Computed values

ZnBeTe$_2$ (No. 122); r2SCAN+rVV10, harmonic; lowest zone-center optical phonon frequency from r2SCAN (imaginary modes shown as negative) 69 cm-1; max. phonon frequency at q = 0 (r2SCAN, without NAC) 473 cm-1; lowest phonon frequency at cell-doubling wave vectors from r2SCAN (negative values denote imaginary modes) 53 cm-1; frequency of the most unstable phonon mode from r2SCAN (negative, or 0 if all modes are stable) 0 cm-1; highest phonon frequency calculated with r2SCAN 473 cm-1; r2SCAN phonon frequency averaged over all modes 203 cm-1
RbBa$_2$Sb$_5$ (No. 36); HSE06; calculated E$_g$ (direct) 0.98 eV; calculated energy gap including spin-orbit interaction 0.62 eV
K$_2$Cu$_2$ZrS$_4$ (No. 12), neutral sulfur monovacancy (VS); r2SCANh; vacancy-induced change in total magnetic moment 0.00 Bohr magnetons
Sm$_3$Co$_2$Ge$_3$ (No. 63), pH: 7; a Pourbaix diagram (r2SCAN, with tabulated energies of ions and oxides); ΔG$_{pbx}$ (pH 7, 1.23 V) 5.70 eV atom⁻¹; atomic fraction lost to dissolution or gas evolution at pH 7 and 1.23 V (excluding O and H) 75 %; volume ratio of oxygen-containing solid products to the parent phase at pH 7 and 1.23 V 0.4